According to r²SCAN, ZrAuIn [F-43m, no. 216] has an optical permittivity ε_opt of 20.70, a frequency of the lowest-lying optic mode at the zone centre of 154 cm-1, a maximum phonon frequency ω_max at Γ (with NAC) of 185 cm-1 and a largest eigenvalue of the static dielectric tensor of 23.6.
At the r²SCAN+rVV10 level, CdCr₂Se₄ spinel shows a maximum atomic magnetic moment μ_max of 2.93 μB, a magnetization of 0.45 T and an energy change from FM to the most stable non-FM ordering of 16 meV per magnetic atom. When it is measured, the saturation magnetisation is 0.448 T (spinel, 4.2 K).
At the r²SCAN level, cubic BaFeO₃ shows a maximum atomic magnetic moment μ_max of 3.29 μB, a magnetization of 0.76 T, an absolute spin polarisation at the Fermi level of 98 % and an energy change from FM to the most stable non-FM ordering of 14 meV per magnetic atom. Experiment gives it a saturation moment per atom of 0.7 μB (cubic perovskite, powder, in a saturating field, magnetisation).
According to r²SCAN, MgNiSi2 [Cmcm] has a calculated band gap of 0.0 eV.
According to r²SCAN, MgNiAl₃ [P2₁/m, no. 11] has a current spin polarization (I_maj − I_min)/(I_maj + I_min) of 0.00 %, a ħω_p (minimum over directions) of 4.76 eV, a maximum directional plasma frequency ωp,max of 6.62 eV, a resistivity–mean free path product of 12.2 10⁻¹⁶ Ω m², a ρλ along the best axis of 9.4 10⁻¹⁶ Ω m² and a (ρλ)_max (worst axis) of 16.4 10⁻¹⁶ Ω m².
According to r²SCAN with the coupling to phonons, Ti₂V₂C₃ [C2/m, no. 12] has a r2SCAN Sommerfeld coefficient of 8.18 mJ/(mol K²).
According to r²SCANh, Hf₃TiSn₄O₁₂ [Pm, no. 6] has a calculated band gap of 3.3 eV.
According to harmonic phonons (r²SCAN+U, with PBEsol+U's Born charges), FeWO₄ [P-1, no. 2] (element: O) has a lowest q = 0 optical phonon wavenumber at the r2SCAN+U level (negative for an unstable mode) of 96 cm-1, a highest zone-centre mode frequency from r²SCAN+U, neglecting LO–TO splitting of 888 cm-1, a minimum phonon frequency over cell-doubling q-points calculated with r2SCAN+U (negative values indicate imaginary modes) of 55 cm-1, a wavenumber of the largest imaginary mode at the r²SCAN+U level (written as negative, 0 if absent) of 0 cm-1, a maximum phonon frequency (r2SCAN+U) of 907 cm-1 and a r²SCAN+U mean phonon frequency ⟨ω⟩ of 379 cm-1. As measured, FeWO4 (P2/c) has a highest zone-centre phonon of 875 cm⁻¹ (Raman).
At the the Boltzmann equation for a metal (on r²SCAN's electron-phonon coupling, with PBEsol's spin-orbit correction) level, Sc₂TaC₂ [C2/c, no. 15] shows a r2SCAN electron mean free path at 300 K, including any spin-orbit correction of 9.2 nm, an intrinsic (phonon-limited) resistivity ρe-ph at T = 300 K (r²SCAN plus SOC correction, if any) of 28.78 μΩ·cm, a r2SCAN resistivity of a square wire of width 8 nm at 300 K, including any spin-orbit correction of 54.9 μΩ·cm, a τ_Drude (300 K, r2SCAN, SOC-corrected where applicable) of 23.0 fs, a r2SCAN electrical resistivity anisotropy ratio (max/min, including any SOC correction) of 2.37 and a phonon-limited resistivity at 300 K along the most conductive direction (r2SCAN, with any spin-orbit correction) of 19.43 μΩ·cm.
At the r²SCAN level, Y₂CuTe [Cmcm, no. 63] shows a total magnetic moment per atom of 0.0 μB/atom.
According to r²SCAN+rVV10, LaAgCdAs₂ [P3m1, no. 156] has a modulus of elasticity in shear of 30.2 GPa and a Young's modulus of elasticity of 79.6 GPa.
According to r²SCAN+rVV10, CaCu2O4 [I41/a] has a cell volume per atom of 11 Å³ per atom.
At the r²SCAN level, the MnP-type PtSi (011) surface shows a work function φ of 5.0 eV. Experiment gives PtSi (Pnma) a work function of 5.4 eV (300 K).
According to phonons at Γ and the response to a field (r²SCAN+rVV10), ordered Bi₂Te₂.₅S₀.₅ [R-3m, no. 166] (temperature: 600, bands: hse06, carriers: holes, doping: 19) has a static dielectric constant used in AMSET of 69.7 and an effective polar phonon frequency in energy units of 19 meV.
According to r²SCAN+rVV10, the InSn₂I₅ (102) surface [I4/mcm, no. 140] has a specific surface energy of 0.2 J/m².
At the r²SCAN level, perovskite LuGaO₃ [Pnma, no. 62] shows a modulus of elasticity in shear of 96 GPa and a Young's modulus of elasticity of 250 GPa.